r²SCAN+D3(BJ) gives Mo2S3Se (P21/m) (under biaxial strain of +2.4% in the (001) plane) a cell parameter a of 5.674 angstrom, a unit-cell parameter b of 3.278 angstrom, a cell parameter along the c axis of 12.43 angstrom, a ρ of 5.271 g/cm³, an average nearest-neighbor distance ⟨dNN⟩ of 2.437 angstrom and a shortest Se–neighbor distance in the first coordination shell of 2.536 angstrom.

DFT-PBE gives ZnLa2P2Te (P-6m2) (under biaxial strain of +1.5% in the (0001) plane) a cell parameter a of 4.664 angstrom, a cell parameter along the c axis of 10.90 angstrom, a ρ of 4.306 g/cm³, an average nearest-neighbor distance ⟨dNN⟩ of 2.650 angstrom, a shortest P–neighbor distance in the first coordination shell of 2.216 angstrom and a longest P bond length in the first coordination shell of 2.216 angstrom.

DFT-PBEsol gives Cs2TiCl3Br3 (R3m) (at p = 4.5 GPa) a cell parameter a of 6.918 angstrom, a cell parameter along the c axis of 16.85 angstrom, a ρ of 4.706 g/cm³, an average nearest-neighbor distance ⟨dNN⟩ of 2.619 angstrom, a shortest Br–neighbor distance in the first coordination shell of 2.482 angstrom and a longest Br bond length in the first coordination shell of 2.482 angstrom.

DFT-r2SCAN gives Li2Mn3GaO8 (R-3m) a cell parameter a of 5.701 angstrom, a cell parameter along the c axis of 14.35 angstrom, a ρ of 4.644 g/cm³, an average nearest-neighbor distance ⟨dNN⟩ of 1.923 angstrom, a shortest O–neighbor distance in the first coordination shell of 1.915 angstrom and a longest O bond length in the first coordination shell of 2.012 angstrom.

PBE+U gives Na2Ni2Zn4O7 (P42/mnm) a cell parameter a of 10.80 angstrom and a cell parameter along the c axis of 3.264 angstrom.

r²SCAN+D3(BJ) predicts that PtTe2 (platinum ditelluride) (P-3m1) has a cell parameter a of 4.041 angstrom, a cell parameter along the c axis of 5.246 angstrom, a ρ of 10.08 g/cm³, an average nearest-neighbor distance ⟨dNN⟩ of 2.700 angstrom, a shortest Pt–neighbor distance in the first coordination shell of 2.700 angstrom and a longest Pt bond length in the first coordination shell of 2.700 angstrom. When PtTe2 (P-3m1) is measured, a = 4.026, c = 5.221 Å (Cd(OH)2 type, 293 K, X-ray powder diffraction) and the density is 10.16 g/cm³ (moncheite).

DFT-PBEsol gives BaCaGa4O8 (Imm2) (under biaxial strain of +1% in the (001) plane) a cell parameter a of 8.276 angstrom, a unit-cell parameter b of 9.250 angstrom, a cell parameter along the c axis of 5.121 angstrom, a ρ of 4.951 g/cm³, an average nearest-neighbor distance ⟨dNN⟩ of 1.950 angstrom and a shortest Ga–neighbor distance in the first coordination shell of 1.849 angstrom. Experiment gives BaCaGa4O8 (Imm2) a = 8.254, b = 9.208, c = 5.161 Å (293 K, diffraction, on the paper's own axes).

DFT-PBEsol gives Co3NiSi8 (C2/m) (under biaxial strain of -1% in the (001) plane) a cell parameter a of 12.37 angstrom, a unit-cell parameter b of 3.725 angstrom, a cell parameter along the c axis of 6.572 angstrom, a ρ of 5.116 g/cm³, an average nearest-neighbor distance ⟨dNN⟩ of 2.286 angstrom and a shortest Ni–neighbor distance in the first coordination shell of 2.315 angstrom.

DFT-PBE gives Cs2LaTa2O8 (P4/mmm) a cell parameter a of 3.916 angstrom, a cell parameter along the c axis of 15.40 angstrom, a ρ of 6.289 g/cm³, an average nearest-neighbor distance ⟨dNN⟩ of 2.314 angstrom, a shortest Cs–neighbor distance in the first coordination shell of 3.251 angstrom and a longest Cs bond length in the first coordination shell of 3.365 angstrom.

DFT-PBE gives Cd2ZnS2Se (P3m1) a cell parameter a of 4.146 angstrom, a cell parameter along the c axis of 10.17 angstrom, a ρ of 4.750 g/cm³, an average nearest-neighbor distance ⟨dNN⟩ of 2.482 angstrom, a shortest Zn–neighbor distance in the first coordination shell of 2.350 angstrom and a longest Zn bond length in the first coordination shell of 2.520 angstrom.

DFT-PBE predicts that Ru2NiAl3 (Pmmm) (uniaxial [100] strain of +1.5%) has a cell parameter a of 3.079 angstrom, a unit-cell parameter b of 4.131 angstrom, a cell parameter along the c axis of 12.44 angstrom, a ρ of 7.176 g/cm³, an average nearest-neighbor distance ⟨dNN⟩ of 2.546 angstrom and a shortest Ru–neighbor distance in the first coordination shell of 2.508 angstrom.

DFT-PBEsol predicts that SnSi3C2Ge2 (P3m1) has a cell parameter a of 3.589 angstrom, a cell parameter along the c axis of 12.04 angstrom, a ρ of 4.601 g/cm³ and an average nearest-neighbor distance ⟨dNN⟩ of 2.069 angstrom.

DFT-PBE gives YAuO2 (P63/mmc) a cell parameter a of 3.582 angstrom, a cell parameter along the c axis of 12.11 angstrom, a ρ of 7.843 g/cm³, an average nearest-neighbor distance ⟨dNN⟩ of 2.100 angstrom, a shortest O–neighbor distance in the first coordination shell of 2.035 angstrom and a longest O bond length in the first coordination shell of 2.294 angstrom.

DFT-PBE gives CrMn3O8 (C2/m) (uniaxial [001] strain of -0.8%) a cell parameter a of 8.936 angstrom, a unit-cell parameter b of 5.768 angstrom, a cell parameter along the c axis of 4.396 angstrom, a ρ of 5.053 g/cm³, an average nearest-neighbor distance ⟨dNN⟩ of 1.892 angstrom and a shortest Cr–neighbor distance in the first coordination shell of 1.901 angstrom.

DFT-PBE predicts that Ag2NiSn (Pm) (+3.6% biaxial strain in the (001) plane) has a cell parameter a of 5.766 angstrom, a unit-cell parameter b of 4.654 angstrom, a cell parameter along the c axis of 5.444 angstrom, a ρ of 9.009 g/cm³, an average nearest-neighbor distance ⟨dNN⟩ of 2.666 angstrom and a shortest Sn–neighbor distance in the first coordination shell of 2.565 angstrom.

DFT-PBEsol predicts that Ba2Sc4HfZrO12 (Pm) (at p = 8 GPa) has a cell parameter a of 5.325 angstrom, a unit-cell parameter b of 8.077 angstrom, a cell parameter along the c axis of 5.577 angstrom, a ρ of 6.343 g/cm³, an average nearest-neighbor distance ⟨dNN⟩ of 2.098 angstrom and a shortest Ba–neighbor distance in the first coordination shell of 2.458 angstrom.